Simulation summary

Formula & Space group & Case & Method & Remark & Result & experiment \\
\hline
alpha-Sn & Fd$\bar{3}$m & -3% uniaxial strain along [110] & DFT (r2SCAN) & - & cell volume per atom 35 A^3/atom & unstrained Sn (Fd-3m): volume = 34.19 Å³/atom (diffraction) \\
WTaS$_{3}$Te & P3m1 & - & HSE06+D3(BJ) & - & lowest q = 0 optical phonon frequency ν$_{opt}$ (minus sign if imaginary) 30.72 cm-1 & - \\
ilmenite-type ZnSiO$_{3}$ & - & - & SevenNet-l3i5 (machine-learned potential) & - & formation enthalpy -2.1 eV per atom & ZnSiO3 (orthorhombic, Pbca): formation enthalpy = -1232 kJ/mol, or -2.554 eV/atom \\
RbLi2Bi & R3m & on the lattice of RbLi2Sb & DFT (PBEsol) & - & calculated bandgap 0.0 eV & - \\
Os$_{7}$Re & P$\bar{6}$m2 & - & LAK & - & near-Fermi-level density of states (DOS, window half-width ≈ 0.4 eV) 0.520 states/eV per atom & - \\
InWV$_{2}$ & P4/mmm & on the lattice of Ti2WIn & DFT (PBEsol) & - & near-Fermi-level density of states (DOS, window half-width ≈ 0.2 eV) 1.028 states/eV per atom; mean Fermi velocity ⟨v$_{F}$⟩ 2.185 10⁵ m/s; spin polarization ratio near the Fermi energy 14.21 %; largest local spin magnetic moment μ$_{spin}$ 0.206 μB & - \\
CoCu & Amm2 & - & MACE-MPA-0 (machine-learned potential) & without LO-TO splitting & highest optical phonon frequency at Γ 240 cm-1 & - \\
HgCN$_{2}$ & P2$_{1}$/c & +3% biaxial strain in the (010) plane & r²SCAN+rVV10 & - & lattice parameter a 5.651 Å; lattice parameter b 6.834 Å; c 6.926 Å; mass per unit volume 6.418 g cm⁻³; mean nearest-neighbour distance 1.433 Å; minimum first-shell distance around C 1.185 Å & HgCN2 (P21/c): a = 5.552 Å (diffraction by Liu et al., on the paper's own axes) \\
Mg$_{2}$Ti$_{3}$ & R$\bar{3}$m & -1.6% biaxial strain in the (0001) plane & r²SCAN+D3(BJ) & - & near-Fermi-level density of states (DOS, window half-width ≈ 0.2 eV) 0.976 states/eV per atom; spin polarization ratio near the Fermi energy -3.98 %; largest local spin magnetic moment μ$_{spin}$ 1.008 μB; E(ε) − E(0) 4.834 meV per atom; avg. in-plane stress (+ = tension) -2.700 GPa & - \\
LaO & Fddd & - & hybrid DFT (HSE06) & doubtful: it includes the strain energy of another functional's geometry & formation enthalpy -2.9 eV per atom & - \\
AgMgP & P4/nmm & - & PET-OMAD-S (machine-learned potential) & - & elastic constant C$_{44}$ 32.55 GPa; ν$_{H}$ 0.323; longitudinal wave speed c$_{L}$ in a polycrystal 5.016 km/s; transverse elastic wave velocity in the polycrystal 2.563 km/s; Debye temperature Θ$_{D}$ from the average sound velocity 330.7 K & - \\
Ga$_{2}$MgSeSTe$_{2}$ & P1 & - & HLE17 & doubtful & hole effective mass m$_{h}$* harmonically averaged over directions 0.465 mₑ & - \\